hexagonal Y(OH)3; r2SCAN; volume 8.6 Å³ per atom; vs lab value: volume 8.59 Å³/atom (diffraction)
SBr2 (I41md); r²SCAN+rVV10; volume 31.6 Å³ per atom
triclinic BaGeB2O6 (P1, No. 1); PBE; volume 11.8 Å³ per atom
tetragonal Sr2Fe2OS2F2 (I4/mmm, No. 139); HSE06; calculated bandgap energy 2.86 eV
tetragonal Ba2SrTaO6 (I4/m, No. 87); r2SCAN; volume 16.4 Å³ per atom
Sr2Fe2O5 (I4/mmm); r2SCAN; E_form -2.27 eV/atom; vs lab value: Sr2Fe2O5 (Ima2): formation enthalpy -2.455 eV/atom (298 K)
tetragonal LiMnAlSb2 (P-4m2, No. 115); r2SCAN; calculated smallest direct gap 1.20 eV
hexagonal Cr3Co3GeAs2 (P-62m, No. 189); PBE; E_form -0.16 eV/atom